First-principles data

Measurements on unstrained HfO2 (P21/c) find a highest zone-centre phonon of 773 cm⁻¹ (Raman scattering). We ran DFT (r2SCAN) on tetragonal HfO₂ (uniaxially strained by +3% along [100]) (remark: without LO-TO splitting) and found that its maximum zone-center phonon frequency (no LO-TO splitting) is 670 cm^-1.